First-principles data

According to r2SCAN, InIr4MgSc2 (P4/mmm, no. 123) has an electron–phonon coupling constant λ of 0.14, a partial λ of the lowest three phonon branches relative to λ_tot of 25 %, a Tc of 0.00 K, an anisotropic Tc of 0.00 K, an electronic heat capacity coefficient renormalised by electron-phonon coupling of 6.8 mJ/(K² mol of formula units) and a total density of states at EF (spin up + spin down) of 0.32 per eV per atom.
At the PBEsol + spin-orbit coupling level, eta-AuSn4 (Ccce) shows an electron–phonon coupling constant λ of 0.71, a partial λ of the lowest three phonon branches relative to λ_tot of 26 %, a Tc of 2.1 K, an anisotropic Tc of 2.1 K, a McMillan superconducting critical temperature of 2.3 K and a Tc (Allen-Dynes) of 2.4 K. Experimentally, AuSn4 (orthorhombic, Aea2) has a superconducting temperature of 2.38 K.
According to r2SCAN, BiAg3Se4 (I-42m, no. 121) has an electron–phonon coupling constant λ of 0.55, a partial λ of the lowest three phonon branches relative to λ_tot of 28 %, a Tc of 0.59 K, an anisotropic Tc of 0.69 K, a McMillan superconducting critical temperature of 0.73 K and a Tc (Allen-Dynes) of 0.75 K.
According to PBEsol, CoMg (Fd-3m, no. 227) has a minority-spin electron-phonon coupling constant λ of 0.87 and a transport e-ph coupling strength of minority-spin electrons of 0.87.
According to PBEsol + spin-orbit coupling, LaPdHg (P-62m) has an electron–phonon coupling constant λ of 0.46, a partial λ of the lowest three phonon branches relative to λ_tot of 19 %, a Tc of 0.43 K, an anisotropic Tc of 0.45 K, a McMillan superconducting critical temperature of 0.49 K and a Tc (Allen-Dynes) of 0.50 K.
According to r2SCAN, Ga4CuPdY2 (Amm2, no. 38) has an electron–phonon coupling constant λ of 0.30, a partial λ of the lowest three phonon branches relative to λ_tot of 21 %, a Tc of 0.00 K, an anisotropic Tc of 0.00 K, an electronic heat capacity coefficient renormalised by electron-phonon coupling of 6.8 mJ/(K² mol of formula units) and a total density of states at EF (spin up + spin down) of 0.28 per eV per atom.
According to r2SCAN, Al3Ru4B2 (P4/mmm, no. 123) has an electron–phonon coupling constant λ of 0.30, a partial λ of the lowest three phonon branches relative to λ_tot of 12 %, a Tc of 0.00 K, an anisotropic Tc of 1.6 K, an electronic heat capacity coefficient renormalised by electron-phonon coupling of 6.8 mJ/(K² mol of formula units) and a total density of states at EF (spin up + spin down) of 0.24 per eV per atom.
According to PBEsol, Fe12CoGe3 (Pm-3m) has a minority-spin electron-phonon coupling constant λ of 1.03 and a transport e-ph coupling strength of minority-spin electrons of 1.08.
At the r2SCAN level, LaGe5 (Immm) shows an electron–phonon coupling constant λ of 1.09, a partial λ of the lowest three phonon branches relative to λ_tot of 43 %, a Tc of 7.7 K, an anisotropic Tc of 8.0 K, a McMillan superconducting critical temperature of 7.8 K and a Tc (Allen-Dynes) of 8.4 K. In the lab, it shows a superconducting temperature of 7 K (by magnetic susceptibility and resistivity, on a powder).
At the r2SCAN level, NiHo2Ge6 (Amm2, no. 38) shows an electron–phonon coupling constant λ of 0.49, a partial λ of the lowest three phonon branches relative to λ_tot of 29 %, a SC transition temperature with 4f magnetism ignored of 0.84 K, an anisotropic-gap critical temperature with the 4f electrons treated as non-magnetic of 1.3 K, a superconducting transition temperature from the McMillan equation without 4f moments of 0.95 K and a superconducting transition temperature from the Allen–Dynes equation without 4f moments of 0.97 K.
According to PBEsol, NiAs-type MnSb has a minority-spin electron-phonon coupling constant λ of 0.36 and a transport e-ph coupling strength of minority-spin electrons of 0.36.
At the r2SCAN level, Ti4N3 (Cmmm, no. 65) shows an electron–phonon coupling constant λ of 0.45, a partial λ of the lowest three phonon branches relative to λ_tot of 28 %, a Tc of 1.5 K, an anisotropic Tc of 2.0 K, a McMillan superconducting critical temperature of 1.7 K and a Tc (Allen-Dynes) of 1.8 K.
At the PBEsol level, Zr3P (P42/n, no. 86) shows an electron–phonon coupling constant λ of 0.47, a partial λ of the lowest three phonon branches relative to λ_tot of 5 %, a Tc of 0.96 K, an anisotropic Tc of 1.0 K, a McMillan superconducting critical temperature of 1.1 K and a Tc (Allen-Dynes) of 1.1 K.
According to r2SCAN, Pd3Zr3Mg2 (P63/mcm, no. 193) has an electron–phonon coupling constant λ of 0.99, a partial λ of the lowest three phonon branches relative to λ_tot of 15 %, a Tc of 8.2 K, an anisotropic Tc of 9.8 K, a McMillan superconducting critical temperature of 8.3 K and a Tc (Allen-Dynes) of 8.7 K.
According to PBEsol + spin-orbit coupling, InPdPt2 (P4/mmm, no. 123) has an electron–phonon coupling constant λ of 0.32, a partial λ of the lowest three phonon branches relative to λ_tot of 46 %, a Tc of 0.00 K, an anisotropic Tc of 0.00 K, an electronic heat capacity coefficient renormalised by electron-phonon coupling of 9.7 mJ/(K² mol of formula units) and a total density of states at EF (spin up + spin down) of 0.78 per eV per atom.
At the r2SCAN level, ZrMoGe (Pnma) shows an electron–phonon coupling constant λ of 0.33, a partial λ of the lowest three phonon branches relative to λ_tot of 11 %, a Tc of 0.00 K, an anisotropic Tc of 0.00 K, an electronic heat capacity coefficient renormalised by electron-phonon coupling of 3.7 mJ/(K² mol of formula units) and a total density of states at EF (spin up + spin down) of 0.39 per eV per atom.
At the r2SCAN level, SrPdIn4 (Cmcm) shows an electron–phonon coupling constant λ of 0.43, a partial λ of the lowest three phonon branches relative to λ_tot of 17 %, a Tc of 0.27 K, an anisotropic Tc of 0.29 K, a McMillan superconducting critical temperature of 0.31 K and a Tc (Allen-Dynes) of 0.31 K.
According to PBEsol + spin-orbit coupling, Ir8Ni (I4/mmm, no. 139) has an electron–phonon coupling constant λ of 0.44, a partial λ of the lowest three phonon branches relative to λ_tot of 10 %, a Tc of 0.69 K, an anisotropic Tc of 0.78 K, a McMillan superconducting critical temperature of 0.76 K and a Tc (Allen-Dynes) of 0.77 K.
According to PBEsol, PtNi3 (I4/mmm, no. 139) has a minority-spin electron-phonon coupling constant λ of 0.32 and a transport e-ph coupling strength of minority-spin electrons of 0.35.
At the r2SCAN level, NiDyGe (Pnma, no. 62) shows an electron–phonon coupling constant λ of 0.47, a partial λ of the lowest three phonon branches relative to λ_tot of 16 %, a SC transition temperature with 4f magnetism ignored of 0.70 K, an anisotropic-gap critical temperature with the 4f electrons treated as non-magnetic of 0.76 K, a superconducting transition temperature from the McMillan equation without 4f moments of 0.78 K and a superconducting transition temperature from the Allen–Dynes equation without 4f moments of 0.80 K.
At the r2SCAN level, MgY3N (Pm-3m, no. 221) shows an electron–phonon coupling constant λ of 0.32, a partial λ of the lowest three phonon branches relative to λ_tot of 64 %, a Tc of 0.00 K, an anisotropic Tc of 0.00 K, an electronic heat capacity coefficient renormalised by electron-phonon coupling of 9.1 mJ/(K² mol of formula units) and a total density of states at EF (spin up + spin down) of 0.59 per eV per atom.
At the PBEsol + spin-orbit coupling level, rock-salt ScBi (Fm-3m) shows an electron–phonon coupling constant λ of 0.14, a partial λ of the lowest three phonon branches relative to λ_tot of 42 %, a Tc of 0.00 K, an anisotropic Tc of 0.00 K, an electronic heat capacity coefficient renormalised by electron-phonon coupling of 1.2 mJ/(K² mol of formula units) and a total density of states at EF (spin up + spin down) of 0.23 per eV per atom.
At the PBEsol + spin-orbit coupling level, Bi2Ca (Cmcm, no. 63) shows an electron–phonon coupling constant λ of 0.54, a partial λ of the lowest three phonon branches relative to λ_tot of 26 %, a Tc of 0.77 K, an anisotropic Tc of 0.86 K, a McMillan superconducting critical temperature of 0.88 K and a Tc (Allen-Dynes) of 0.90 K. Experiment gives it an electron–phonon coupling constant of 0.59 (orthorhombic ZrSi2 type, single crystal, by McMillan's formula, specific heat with McMillan formula) and a superconducting temperature of 2 K (from the heat capacity, on a single crystal).
According to PBEsol + spin-orbit coupling, YAuSn (P63mc) has an electron–phonon coupling constant λ of 0.11, a partial λ of the lowest three phonon branches relative to λ_tot of 27 %, a Tc of 0.00 K, an anisotropic Tc of 0.00 K, an electronic heat capacity coefficient renormalised by electron-phonon coupling of 1.3 mJ/(K² mol of formula units) and a total density of states at EF (spin up + spin down) of 0.16 per eV per atom.
At the r2SCAN level, half-Heusler PtMgSb shows an electron–phonon coupling constant λ of 0.40, a partial λ of the lowest three phonon branches relative to λ_tot of 52 %, a Tc of 0.21 K, an anisotropic Tc of 0.22 K, a McMillan superconducting critical temperature of 0.25 K and a Tc (Allen-Dynes) of 0.26 K.
At the r2SCAN level, VSiAs (P4/nmm) shows an electron–phonon coupling constant λ of 0.10, a partial λ of the lowest three phonon branches relative to λ_tot of 17 %, a Tc of 0.00 K, an anisotropic Tc of 0.00 K, an electronic heat capacity coefficient renormalised by electron-phonon coupling of 1.2 mJ/(K² mol of formula units) and a total density of states at EF (spin up + spin down) of 0.16 per eV per atom.
According to PBEsol + spin-orbit coupling, Ag3Pt (Pm-3m, no. 221) has an electron–phonon coupling constant λ of 0.13, a partial λ of the lowest three phonon branches relative to λ_tot of 41 %, a Tc of 0.00 K, an anisotropic Tc of 0.00 K, an electronic heat capacity coefficient renormalised by electron-phonon coupling of 4.1 mJ/(K² mol of formula units) and a total density of states at EF (spin up + spin down) of 0.38 per eV per atom.
According to PBEsol + spin-orbit coupling, CrB-type AlHf (Cmcm, no. 63) has an electron–phonon coupling constant λ of 0.44, a partial λ of the lowest three phonon branches relative to λ_tot of 59 %, a Tc of 0.48 K, an anisotropic Tc of 0.50 K, a McMillan superconducting critical temperature of 0.55 K and a Tc (Allen-Dynes) of 0.56 K.
According to r2SCAN, Al2Ba3Si2 (Immm, no. 71) has an electron–phonon coupling constant λ of 0.33, a partial λ of the lowest three phonon branches relative to λ_tot of 15 %, a Tc of 0.00 K, an anisotropic Tc of 0.00 K, an electronic heat capacity coefficient renormalised by electron-phonon coupling of 8.7 mJ/(K² mol of formula units) and a total density of states at EF (spin up + spin down) of 0.40 per eV per atom.
According to r2SCAN, Au4Lu (I4/m, no. 87) has an electron–phonon coupling constant λ of 0.26, a partial λ of the lowest three phonon branches relative to λ_tot of 35 %, a Tc of 0.00 K, an anisotropic Tc of 0.00 K, an electronic heat capacity coefficient renormalised by electron-phonon coupling of 4.0 mJ/(K² mol of formula units) and a total density of states at EF (spin up + spin down) of 0.27 per eV per atom.
At the r2SCAN level, Ir5Sc2P2 (P4/mmm, no. 123) shows an electron–phonon coupling constant λ of 0.24, a partial λ of the lowest three phonon branches relative to λ_tot of 15 %, a Tc of 0.00 K, an anisotropic Tc of 0.00 K, an electronic heat capacity coefficient renormalised by electron-phonon coupling of 8.2 mJ/(K² mol of formula units) and a total density of states at EF (spin up + spin down) of 0.31 per eV per atom.
At the r2SCAN level, Ti3Se2 (I4/mmm, no. 139) shows an electron–phonon coupling constant λ of 0.25, a partial λ of the lowest three phonon branches relative to λ_tot of 32 %, a Tc of 0.00 K, an anisotropic Tc of 0.00 K, an electronic heat capacity coefficient renormalised by electron-phonon coupling of 5.7 mJ/(K² mol of formula units) and a total density of states at EF (spin up + spin down) of 0.38 per eV per atom.